Within DFT-PBEsol, TiNbSi4 (space group F222) is found to have a density of states within about 0.2 eV of the Fermi level of 0.256 states/eV per atom.
Within DFT-PBEsol, BaPbTi$_{2}$O$_{6}$ (space group I4mm) is found to have a mean electronic relative permittivity of 6.729 and a long-wavelength refractive index (mean over directions) of 2.594.
HfZrCl$_{8}$ (space group P2) was studied in DFT-PBE (remark: doubtful: it includes the strain energy of another functional's geometry), where its formation energy equals -1.91 eV/atom.
Within DFT-PBE, the (110) facet of HgTe (space group F$\bar{4}$3m) (film thickness 7.1 Å) is found to have an ionization potential of 4.96 eV. Experiment gives HgTe (F-43m) an ionisation energy of 5.5 eV (photoelectric threshold).
The (10$\bar{1}$0) facet of ScAuGe (space group P6$_{3}$mc) (film thickness 7.5 Å) was studied in DFT-r2SCAN, where its calculated band gap equals 0.00 eV.
A Sc$_{\mathrm{Zr}}$ center (site 2 of 3) in HfZr$_{5}$N$_{6}$ (space group P$\bar{1}$) (1 in every 10 substituted) was studied in DFT-PBE (remark: doubtful: it includes the strain energy of another functional's geometry), where its substitution energy equals -0.63 eV.
Within DFT-r2SCAN, the (100) facet of MoSi2-type Hf$_{2}$Cu (space group I4/mmm) (film thickness 6.3 Å) is found to have a work function of 3.35 eV.
Within SCAN, a neutral C vacancy in hexagonal WC (space group P-6m2) (36-atom cell, C-rich) (remark: doubtful: it includes the strain energy of another functional's geometry) is found to have a formation energy of 2.76 eV.
A N$_{\mathrm{O}}$ center (site 6 of 6) in TaNbO$_{5}$ (space group P2/m) (5% N doping) was studied in DFT-PBE, where its net spin moment of the cell equals 1.002 μB and its largest spin moment on one atom equals 0.474 μB.
A sheet of 1T-Nb2CS2 (space group P-3m1) (1 layer) was studied in optB88-vdW (remark: doubtful: the k-mesh, or the interpolation on it, may be too coarse), where its density of states within about 0.2 eV of the Fermi level equals 0.249 states/eV per atom.
Within SevenNet-l3i5 (machine-learned potential), α-Bi$_{2}$Pd is found to have a volume of 26.1 Å³/atom. In experiments on Bi2Pd (C2/m), the volume is 24.95 Å³/atom (diffraction).
Pt$_{6}$CoNiSi$_{8}$ (space group Cm) was studied in DFT-PBE, where its density of states within about 0.4 eV of the Fermi level equals 0.254 states/eV per atom.
Within PET-OMat-S (machine-learned potential), Co$_{3}$NiSi$_{2}$ (space group P2$_{1}$/m) is found to have a bulk modulus of 211 GPa.
Bi4InGaSb2Te12 (space group Pm) was studied in PET-OMat-S (machine-learned potential) (remark: doubtful: it includes the strain energy of another functional's geometry), where its energy of mixing from Bi2InSbTe6 and Bi2GaSbTe6 in the Cm structure equals 13.59 meV/atom.
Within DFT-PBEsol, rhombohedral BaTiO3 (space group R3m) is found to have a lattice constant a of 5.635 Å, a lattice constant c of 6.922 Å, a density of 6.102 g/cm³, a mean distance to the nearest neighbour of 2.064 Å and a mean distance from Ba to its 12 nearest neighbours of 2.822 Å. Measurements on BaTiO3 (R3m) find a = 5.654, c = 6.954 Å (diffraction). Measurements on BaTiO3 (tetragonal, P4mm) find a density of 6.02 g/cm³ (calculated from crystal structure).
MoW$_{2}$O$_{9}$ (space group Cmmm) was studied in DFT-PBE, where its volume equals 15.3 Å³/atom.